compound  symmetry  case  method  remark  result  experimental value
GeBi₂Te₄  I-4m2  -  PBEsol  -  volume per atom 32.4 A^3/atom  GeBi2Te4 (R-3m): volume = 29.61 Å³/atom (diffraction)
Pt3Au  Pm-3m  -  AM05  -  elastic tensor component C44 92.68 GPa; Poisson's ratio from the Hill-averaged bulk and shear moduli 0.384; longitudinal sound velocity vl (polycrystalline) 3.979 km s⁻¹; polycrystalline transverse sound velocity 1.729 km s⁻¹; elastic Debye temperature θD 233.3 K  -
NiAg₄F₇  F-43m  -  r2SCAN  -  maximum spin magnetic moment on a single atom 1.910 Bohr magnetons  -
NiMn₂K₃O₆  P-1  -  r2SCAN  -  maximum spin magnetic moment on a single atom 3.650 Bohr magnetons  -
Hg₂MgCdSTe₃  Pmm2  -  PBE  -  energy relative to the Pm ordering -26.88 meV per atom  -
rubidium hexafluoronickelate(IV)  Fm-3m  (001) biaxial strain, ε = +2%  HSE06  -  calculated minimum vertical band gap 4.379 eV  -
GeSi₁₅  Amm2  (010) biaxial strain, ε = +1%  GFN1-xTB (tight binding)  -  electron effective mass m* 0.36 mₑ  -
GaAlAs₂  P-4m2  (001) biaxial strain, ε = +0.8%  PBE  -  calculated minimum vertical band gap 0.729 eV  -
TaSn₂GeO₈  Pmm2  -  rSCAN  doubtful: the average over energy may be far from the value at the Fermi level itself, and can even change the other way  DOS near EF (about ±0.4 eV) 0.166 states/eV per atom  -
Mg₄S₂SeTe  P3m1  (0001) biaxial strain, ε = -4.5%  PBE  -  lowest zone-center optical phonon frequency (negative if imaginary) 30.20 cm⁻¹  -
h-boron nitride  -  uniaxial strain ∥ [0001]: +1.5%  rev-vdW-DF2  -  calculated band-gap energy 3.56 eV  unstrained BN (hexagonal, P63/mmc): band gap = 5.95 eV
Fe₄NbSc  P-6m2  at p = 2.5 GPa  r2SCAN  -  DOS near EF (about ±0.4 eV) 0.601 states/eV per atom; spin polarisation of the electronic states near the Fermi level 6.08 %; maximum spin magnetic moment on a single atom 2.398 Bohr magnetons  -
SnZnSe2  R-3m  -  PBEsol  without LO-TO splitting  maximum zone-center phonon frequency (no LO-TO splitting) 155 cm⁻¹  -
rock-salt aluminum nitride  -  -  HSE06  -  calculated band-gap energy 6.07 eV  AlN (phase not stated): band gap = 6.2 eV (extrapolated to 0 K, Varshni fit)
Bi2Pd  I4/mmm  -  r2SCAN+rVV10  -  volume per atom 24.7 A^3/atom  volume = 24.46 Å³/atom (diffraction)
thallium arsenic selenide  R3m  at p = 2 GPa  r2SCAN  doubtful  maximum first-shell bond length around thallium 3.947 angstrom  -